First-principles data

## W-Pt compound WPt5 (P-62m), at 1.5 GPa
DFT-HSE06 results
average DOS within approximately ±0.2 eV of the Fermi level: 0.795 states/eV per atom

## NiSi (Pmmn), +3.38% shear strain between [001] and [010]
DFT-PBEsol results
lowest zone-center optical phonon frequency (negative if imaginary): 181.9 cm⁻¹

## TaZrCN (Pmm2), on the lattice of HfZrCN
DFT-HSE06 results
theoretical band gap: 0.00 eV

## Ca2SiO4 (Pbam)
vdW-DF-cx results
ΔHf: -3.15 eV per atom
experiment: Ca2SiO4 (β, P21/c): formation enthalpy = -538 kcal/mol (single crystal, 298 K)

## CaHfO3 (calcium hafnium oxide) (R-3)
DFT-HSE06 results
volume per atom: 13.5 Å³/atom

## Mo3Al (Cmcm)
SevenNet-l3i5 (machine-learned potential) results
volume per atom: 15.6 Å³/atom

## Ba4Pd4TeSe3 (Imm2)
DFT-HSE06 results
average electron effective mass: 0.10 m₀

## GaAl2BSb4 (P3m1)
DFT-r2SCAN results
ΔHf: 0.03 eV per atom

## ordered AlAs0.25Sb0.75 (Pmm2)
DFT-HSE06 results
volume per atom: 27.6 Å³/atom

## Ni-In-Sn compound Ni4In5Sn3 (P-43m)
PBEsol+DMFT results
largest paramagnetic-state d-shell local moment at long times: 0.033 μB
largest instantaneous d-shell moment m_inst: 0.948 μB
quasi-particle mass in units of the bare band mass: 1.117

## V-Mg compound V5Mg (Cmmm)
DFT-r2SCAN results
volume per atom: 14.3 Å³/atom

## PrMn2Ge2 (praseodymium manganese germanide) (I4/mmm)
DFT-PBEsol results
remark: doubtful: the run may have ended in a false, metastable or unconverged electronic or spin state
a-axis lattice constant: 3.912 Å
lattice parameter c: 10.89 Å
experiment: a = 4.123, c = 10.92 Å

## SrAg2Y (Fm-3m), on the lattice of SrMg2Y
DFT-PBEsol results
theoretical band gap: 0.00 eV

## In2Al2PSb2As (C2), on the lattice of Ga2Al2PSb2As
DFT-r2SCAN results
lowest zone-center optical phonon frequency (negative if imaginary): 49.20 cm⁻¹

## CsIO3 (R3m)
DFT-r2SCAN results
theoretical minimum direct energy gap: 3.505 eV
experiment: band gap = 4.2 eV (powder)

## Sc2Ni5RhB4 (scandium nickel rhodium boride) (Cmmm)
r²SCAN-L results
average DOS within approximately ±0.4 eV of the Fermi level: 0.525 states/eV per atom

## W2TaAl3 (Cmmm)
DFT-r2SCAN results
density: 11.16 g/cm^3
average nearest-neighbor distance: 2.707 Å
a-axis lattice constant: 4.318 Å
lattice parameter b: 10.14 Å
lattice parameter c: 4.278 Å
average W-site bond length (12 nearest neighbors): 2.829 Å

## BaIrSnO6 (P312)
HSEsol results
remark: not the ground state
total magnetic moment per atom: 0.33 μ_B/atom

## K2SnPbF6 (potassium tin lead fluoride) (Pm)
DFT (LDA) results
remark: doubtful
direction-averaged hole mass mh (harmonic mean): 2.475 m₀

## LiSrP (lithium strontium phosphide) (P-6m2)
DFT-r2SCAN results
lowest zone-center optical phonon frequency (negative if imaginary): 131.1 cm⁻¹

## Nb2C (niobium carbide) (Pnnm)
DFT (LDA) results
average DOS within approximately ±0.2 eV of the Fermi level: 0.468 states/eV per atom

## 2H-CrS2, +3.6% shear strain between [11-20] and [0001]
rVV10 results
remark: without LO-TO splitting
highest optical phonon frequency at Γ: 488 cm⁻¹

## Cs2AgBiCl6 double perovskite (Fm-3m), -0.8% biaxial strain in the (001) plane
rev-vdW-DF2 results
volume per atom: 31.5 Å³/atom
experiment: unstrained Cs2AgBiCl6 (Fm-3m): volume = 31.43 Å³/atom (293 K, diffraction)

## Pt-Ag compound PtAg8 (I4/mmm)
DFT-r2SCAN results
remark: without LO-TO splitting
highest optical phonon frequency at Γ: 155 cm⁻¹